First-principles data

Within vdW-DF2, TiS3 in P21/m is found to have a calculated direct band gap of 0.43 eV. In the lab, it shows a band gap of 0.9 eV (77 K, photocurrent spectroscopy).

Within optB86b-vdW, rock-salt KCl in Fm-3m is found to have a calculated direct band gap of 5.19 eV. Experimentally, it has a band gap of 8.7 eV.

Within DFT (LDA), BaGa2Si2O8 in C2/c is found to have a calculated direct band gap of 4.20 eV.

Within PBEsol-1/2, Ba2YGaTe5 in Cmc21 (using the r2SCAN-rVV10 relaxed structure) is found to have a calculated direct band gap of 1.19 eV. When it is measured, the band gap is 1.08 eV (powder, diffuse reflectance).